K2NdP2S7 (P21/c): calculated and measured properties

Volume
- calculated, r²SCAN+rVV10: 25.07 Å³/atom
- expt.: 25.19 Å³/atom (diffraction)